DFT results

Crystal	Symmetry	System	Method	Remark	Result	expt.
NaSb	P21/c	(001) surface, 5.5 Å film	DFT (LDA)	doubtful: it includes the strain energy of another functional's geometry	E_surf 0.3 J/m2	-
Mo6SnS8	R-3	neutral Sn-on-Mo antisite, 30-atom cell	DFT-PBE	doubtful: the average over energy may be far from the value at the Fermi level itself, and can even change the other way	D(E) averaged from about 0.4 eV below to about 0.4 eV above E_F 0.350 states/eV per atom	-
Na3Ag2Cl5	Immm	(010) surface, 5.5 Å film	DFT-r2SCAN	-	EA 2.7 eV	-
β-GaN	-	tin-for-gallium substitution, site fraction 1/16	SCAN	doubtful: it includes the strain energy of another functional's geometry	ΔE_sub 3.1 eV	-
Ti8CN3	Cmmm, no. 65	sulfur-for-nitrogen substitution (site 2 of 2), site fraction 1/6	DFT-PBEsol	-	D(E) averaged from about 0.4 eV below to about 0.4 eV above E_F 0.545 states/eV per atom	-
AgLi2Br3 (010)	C2/m, no. 12	12.0 Å thick film	PBE0@PBE	-	EA 2.7 eV	-
Sn2Si3CGe4	Cm, no. 8	-	PET-OMat-S (machine-learned potential)	-	cell volume per atom 22 Å^3/atom	-
Zn4MgS5 (11-20)	R3m, no. 160	7.8 Å thick film	HSEsol	-	calculated bandgap energy 3.8 eV	-
ZrPt2Se3Te3	-	Sb substituting for Se (next to 2 Pt and 1 Zr) in a sheet, 16.7% Sb	DFT-r2SCAN	doubtful	vacuum work function 4.9 eV	-
Ga2InN3 (100)	Cmc2_1, no. 36	9.9 Å thick film	TPSS	doubtful: it includes the strain energy of another functional's geometry	E_surf 1.7 J/m2	-
BiLiCl4	C2/m, no. 12	2D sheet, 3-layer-thick film	PBEsol+D3(BJ)	-	EA 4.7 eV	-
AlFeF5 (100)	Immm, no. 71	3.6 Å thick film	DFT-PBE	-	calculated bandgap energy 0.5 eV	-
Ti2SiGe (010)	C2/m, no. 12	3.7 Å thick film	DFT-PBE	-	vacuum work function 3.8 eV	-
MoGeSi (100)	I4mm, no. 107	8.2 Å thick film	DFT (LDA)	-	D(E) averaged from about 0.2 eV below to about 0.2 eV above E_F 0.662 states/eV per atom	-
Na6Cl5I	Cmmm, no. 65	neutral lithium interstitial defect, vs. pure elements, 24 atoms/cell	SevenNet-0+D3(BJ) (machine-learned potential)	-	defect formation enthalpy ΔH_f -0.7 eV	-
SnPbTe2	-	thin film exposing the (110) face, approximately 10 Å thick, {100} in cubic notation, with cadmium replacing the outermost tin	DFT (LDA)	doubtful	vacuum work function 5.0 eV	-
tetragonal TiBaO3	-	-	DFT-PBEsol	-	cell volume per atom 13 Å^3/atom	volume 12.81 Å³/atom (298 K, diffraction)
Al2InScO6	R3, no. 146	-	DFT (LDA)	-	directional harmonic mean hole mass ⟨1/m_h*⟩⁻¹ 1.635 m0	-
γ-AlH3 (010)	-	7.3 Å thick film	HSE03	doubtful: the cells may differ in a second way, such as a distortion that only some of them made, so their differences needn't come from the stated change	calculated bandgap energy 3.6 eV	bulk AlH3 (R-3c): optical gap 3.72 eV (powder, UV-vis diffuse reflectance absorption edge)
Al3As2Sb (100)	Imm2, no. 44	4.1 Å thick film	PBEsol+D3(BJ)	doubtful: it includes the strain energy of another functional's geometry	E_surf 0.9 J/m2	-
NaCl-type LuSe	-	-	WC	-	D(E) averaged from about 0.4 eV below to about 0.4 eV above E_F 0.460 states/eV per atom	-
CdZnCl4	P2/m	sheet, 1 layer	PBE0@PBE	-	calculated bandgap energy 6.2 eV	-
beta-FeB (001)	Pnma, no. 62	6.0 Å thick film	DFT (LDA)	-	net magnetic moment μ 0.9 μ_B/atom	-
Be2HgCdS4 (11-20)	P3m1, no. 156	9.3 Å thick film	PBE+D3(BJ)	-	E_vac − E_VBM 5.6 eV	-